DFT results

compound	symmetry	case	functional	remark	result	observed
YPb2SbO6	C2/m	-	r2SCAN+rVV10	-	formation energy -2.1 eV per atom	-
ordered CdSnP1.5Sb0.5	C2	(010) in-plane biaxial strain of +4.5%	GGA-PBEsol	-	lowest optical phonon frequency at Γ (imaginary shown as negative) 49.30 cm⁻¹	-
Na3TaS2Se2	Fmm2	-	PET-OMAD-S (machine-learned potential)	-	Hill-averaged shear modulus GH 8.65 GPa; E_Hill 23.20 GPa; Voigt-Reuss-Hill Poisson ratio ν_VRH 0.341; longitudinal acoustic velocity (polycrystalline average) 2.961 km s⁻¹; vt (polycrystal) 1.454 km s⁻¹; elastic-constant Debye temperature TD 168.7 K	-
PdCuAsS	P4/nmm	-	GGA-PBEsol	-	Hill-averaged shear modulus GH 11.38 GPa; E_Hill 32.58 GPa; c11 99.88 GPa; c12 74.45 GPa; c13 65.20 GPa; c33 105.0 GPa	-
VRh	P2/m	(001) in-plane biaxial strain of -1%	GGA-PBEsol	-	volume 13 Å³/atom	unstrained VRh (P4/mmm): volume 13.58 Å³/atom (diffraction)
Ag2MgI4	P-42m	-	GFN1-xTB (tight binding)	-	c13 12.89 GPa; c33 22.70 GPa; c44 9.90 GPa; Voigt-Reuss-Hill Poisson ratio ν_VRH 0.310; longitudinal acoustic velocity (polycrystalline average) 2.247 km s⁻¹; vt (polycrystal) 1.180 km s⁻¹	-
Ge2Sb2O	Cmc21	-	LDA	doubtful: it relaxed to a cell whose proportions differ from the given one's by over 8%	lowest optical phonon frequency at Γ (imaginary shown as negative) 32.57 cm⁻¹	-
Ge	Cmcm	-	PET-OMAD-S (machine-learned potential)	-	compression modulus 54 GPa	Ge (Fd-3m): bulk modulus 76 GPa (isotropic aggregate from single-crystal elastic data)
YScSn	P4/nmm	-	vdW-DF-cx	-	mean density of states in a window of roughly ±0.2 eV centred on EF 0.976 states/eV per atom	-
Heusler FeCo2Sn	Fm-3m	-	HSE06	-	net magnetic moment μ 1.5 μB/atom	FeCo2Sn (Fm-3m): saturation moment per atom 1.295 μB (film, 5 K, magnetometry)
Mg3SnS4	P4/mmm	[100], [001] shear strain component = +5.4%	GGA-PBEsol	-	lowest optical phonon frequency at Γ (imaginary shown as negative) 60.62 cm⁻¹	-
Sc2TiInN	P4/mmm	-	optPBE-vdW	-	mean density of states in a window of roughly ±0.4 eV centred on EF 0.729 states/eV per atom	-
beta-ZrSi	Cmcm	-	SOGGA	-	mean density of states in a window of roughly ±0.2 eV centred on EF 0.280 states/eV per atom; mean Fermi speed 5.031 10⁵ m/s	-
Ag2ZnSiS2Se2	Fmm2	-	TASK	-	hole effective mass (harmonic mean over directions) 0.796 mₑ	-
LaLuCu2O2S2	P4mm	-	r2SCAN+D3(BJ)-ATM	without LO-TO splitting	highest-frequency Γ mode without LO–TO splitting 521 cm⁻¹	-
Ti2VAlC2	P3m1	-	r²SCAN	-	formation energy -0.8 eV per atom	-
La3C2	P-3m1	-	GGA-PBEsol	-	resistivity–mean free path product in the basal plane 22.87 10⁻¹⁶ Ω m²; ρλ along the c-axis 72.13 10⁻¹⁶ Ω m²; Voigt-Reuss-Hill Poisson ratio ν_VRH 0.321	-
Co4Rh	I4/m	+1% biaxial strain in the (001) plane	r²SCAN	-	unit-cell parameter a 5.765 Å; c-axis lattice parameter 3.526 Å; ρ 9.597 g/cm³; mean NN distance 2.515 Å; d_min(Rh–first shell) 2.557 Å; longest Rh bond length in the first coordination shell 2.569 Å	-
Ce3YO	Pm-3m	P = 0.5 GPa	GGA-PBEsol	-	lowest optical phonon frequency at Γ (imaginary shown as negative) 97.65 cm⁻¹	-
ordered PtSi0.25Ge0.75	Pmm2	cell parameters taken from Sn4SiGe3	GGA-PBEsol	-	lowest optical phonon frequency at Γ (imaginary shown as negative) -36.41 cm⁻¹	-
CaNb2O6	C2/m	-	r²SCAN	-	lowest optical phonon frequency at Γ (imaginary shown as negative) 144.8 cm⁻¹; average electronic part of the relative permittivity 3.961; mean long-wavelength refractive index 1.990	CaNb2O6 (fersmite, Pbcn): refractive index 2.07 (at 589 nm, least principal value, natural mineral, about 6 wt% rare-earth oxides and 2 wt% TiO2)
In2TeS4	I4/m	-	GGA-PBEsol	-	static dielectric constant 17	-
La2Pt2Mg	Immm	-	HSE06	-	compression modulus 83 GPa	-
ordered GeS1.5Te0.5	P3m1	-	rVV10	-	volume 23 Å³/atom	-
HgCu4	I4/m	-	WC	-	formation energy 0.0 eV per atom	-
In2GaAs3	P3m1	-	LDA	-	formation energy -0.2 eV per atom	-
AuPdSn	F-43m	-	N12	-	lowest optical phonon frequency at Γ (imaginary shown as negative) 107.4 cm⁻¹	-
RhNi2Zn3	P4/mmm	-	PBEsol+SOC	-	mean density of states in a window of roughly ±0.2 eV centred on EF 0.354 states/eV per atom	-
CaTlO6I	P312	on the lattice of BaTlO6I	AK13	-	average electronic part of the relative permittivity 3.287; mean long-wavelength refractive index 1.813	-
CsRbLi4Cl6	C2/m	-	PET-MAD-S 1.6 (machine-learned potential)	-	volume 24 Å³/atom	-
AuNO2F6	P2/m	P = 0.5 GPa	HSE06+D3(BJ)	-	lowest optical phonon frequency at Γ (imaginary shown as negative) 34.99 cm⁻¹	-
AgCuO2	C2/m	-	SOGGA	-	mean density of states in a window of roughly ±0.2 eV centred on EF 0.347 states/eV per atom; mean Fermi speed 2.384 10⁵ m/s; ħω_p (directional average) 2.298 eV; bulk resistivity × MFP, directional mean 28.68 10⁻¹⁶ Ω m²	-